Zn2TaN3 in Cmc2_1 by hybrid DFT (HSE06) => largest principal value of the lattice thermal conductivity tensor at room temperature (HSE06) 24.06 W m⁻¹ K⁻¹
La2GaAlO6 in R-3 by r²SCAN, of the electrons alone, at long wavelengths => birefringence 0.034, refractive index (RI) 2.117
BaPdCd2 in Cmcm, (112) face by DFT (r2SCAN) => specific surface energy 0.7 J/m2
Pd7Ga in Fm-3m by DFT (r2SCAN) => crystal density 11.46 g/cc, formation energy with respect to competing phases 25 meV/atom, cohesive energy of the solid 4.18 eV per atom, total DOS at the Fermi energy 1.35 per eV per atom
SmBiO4 in I4_1/a by hybrid DFT (HSE06) (remark: 4f moments left out) => magnetic moment per atom 0.0 μB per atom
Sr4Cu2O7 in P2_1/c by Meep, on r²SCAN+rVV10 with the gap of HSE06 => flat-lens zone efficiency at λ = 633 nm 79.6 %
La4CO3 in Cmmm by DFT (r2SCAN) => magnetic moment per atom 0.0 μB per atom
VTe2 in P-3m1, (0001) face by r²SCAN+rVV10 => work function Φ 5.2 eV; vs measured: VTe2 (P-3m1): work function 4.7 eV (film, 1 layer, (001) face, 300 K, synchrotron photoemission)
Ti5Si3N in P6_3/mcm by DFT (r2SCAN) => ⟨ε_2^inter⟩ (λ = 800–2500 nm) 30.9, mean absorption cross section per unit volume of a small sphere in water at wavelengths from 700 to 1350 nm 4.9 μm² per μm³, mean absorption cross section per unit volume of a small sphere in water at wavelengths from 400 to 700 nm 13.2 μm² per μm³
TaNbO5 in Pnma by DD-RSH-CAM with spin-orbit coupling => calculated bandgap 5.6 eV
CrGa2 in P4/mmm by DFT (r2SCAN) => average volume per atom 17 Å3/atom
CsMo6Se7 in R-3, (11-20) surface by DFT (r2SCAN) => work function Φ 5.0 eV
Li2Mn2Si2O7 in Ama2 by r²SCAN+U+rVV10 => crystal density 3.22 g/cc, formation energy with respect to competing phases 97 meV/atom
NaV3O8 in P2_1/m by r²SCAN+rVV10 => bulk modulus B 61 GPa
TaRu2 in Pnma, (101) surface by DFT (r2SCAN) => specific surface energy 2.9 J/m2
double perovskite Ba2InTaO6 by DFT (r2SCAN) => r2SCAN phonon thermal conductivity in the a direction at room temperature from Boltzmann transport theory 6.64 W m⁻¹ K⁻¹, κ_ph(300 K) parallel to b from the Peierls–Boltzmann equation at the r²SCAN level 6.64 W m⁻¹ K⁻¹, κ_L,c(300 K) from DFT (r2SCAN) + phonon BTE 6.64 W m⁻¹ K⁻¹, phonon mean free path at which the normalized cumulative κ_L reaches 0.5 (BTE with r2SCAN, T = 300 K) 14.3 nm, κ_L (avg., isotopically pure, 300 K, r2SCAN-BTE) 6.67 W m⁻¹ K⁻¹, Γ_4ph/Γ_total of heat-carrying phonons at room temperature (r2SCAN, BTE) 14.2 %
K3Ta3O6(BO3)2 in P-62m by r²SCANh (remark: without LO-TO splitting) => highest phonon wavenumber at q = 0 (without LO–TO splitting) 1356 1/cm
Zr2RuGa3 in Pm by DFT (r2SCAN) => magnetic moment per atom 0.0 μB per atom
Zn2Ni3SbO8 in R-3m by DFT (r2SCAN) => max. atomic moment 1.41 Bohr magnetons, net magnetization 0.00 T, magnitude of the spin polarisation of the Fermi-level density of states 0.00 %, energy gain of the FM state over the most stable alternative spin configuration -8 meV per magnetic atom
Ba8Pt5 in Amm2 by DFT (r2SCAN) => crystal density 7.56 g/cc, formation energy with respect to competing phases 47 meV/atom, cohesive energy of the solid 4.17 eV per atom, total DOS at the Fermi energy 0.45 per eV per atom
trirutile Li2TiF6 by r²SCAN0 => calculated minimum vertical gap between the valence and conduction bands 8.14 eV, crystal density 3.13 g/cc, formation energy with respect to competing phases -51 meV/atom
Pd3Pb2P in P4_132, spin-orbit: if heavy by Ziman's formula (on r²SCAN's electron-phonon coupling, with PBEsol's spin-orbit correction) => (1/ρ)(dρ/dT) of the phonon-limited resistivity at room temperature in r2SCAN with any SOC correction 0.343 % per K
MgNi5As2 in I4/mmm by DFT (r2SCAN) => average volume per atom 12 Å3/atom
MgSc2Te4 in Fd-3m by r²SCAN+rVV10 => calculated bandgap 0.7 eV
C49 HfSi2 in Cmcm by DFT (PBEsol) => ρ(300 K) 16 uOhm cm; vs measured: resistivity 50 μΩ cm (295 K)
double hexagonal close-packed Pr, (20-23) face by DFT (r2SCAN) => specific surface energy 0.9 J/m2
Ta2Au in Fmmm by DFT (r2SCAN) => crystal density 17.61 g/cc, formation energy with respect to competing phases 32 meV/atom, cohesive energy of the solid 6.56 eV per atom, total DOS at the Fermi energy 0.56 per eV per atom
Er6Ga2Al in Immm by r²SCAN+rVV10 => ⟨ε_2^inter⟩ (λ = 800–2500 nm) 37.9, mean absorption cross section per unit volume of a small sphere in water at wavelengths from 700 to 1350 nm 4.9 μm² per μm³, mean absorption cross section per unit volume of a small sphere in water at wavelengths from 400 to 700 nm 19.5 μm² per μm³
cubic SrTiO3 in Pm-3m, gap: HSE06, wavelength: 589, thickness: 500 by an independent-particle absorption spectrum (r²SCAN, shifted to HSE06's gap) => calculated blueshift of the optical absorption onset from the electronic band gap 0.39 eV, index of refraction n for 589 nm light 2.31, birefringence at 589 nm 0.000; vs measured: refractive index 2.49; SrTiO3 (phase not stated): size of the birefringence 0.0024 (single crystal, fully 18O-substituted, approximate low-temperature maximum, under 1.40 kV/cm along [110], rotating analyzer)
Sb4O5Cl2 in P2_1/c by DD-r²SCANH with spin-orbit coupling => excess of the smallest direct bandgap over the fundamental bandgap at the DD-r2SCANH level 0.49 eV
V6RhSi in Pm-3 by r²SCAN+rVV10 => average volume per atom 13 Å3/atom
CuIn3Sb2Te2 in P-4m2 by Boltzmann equation in r²SCAN => relative coherence contribution to the lattice thermal conductivity at room temperature (BTE, r2SCAN) 1.16 %, mean relative phonon linewidth at room temperature (BTE, r2SCAN) 1.34 %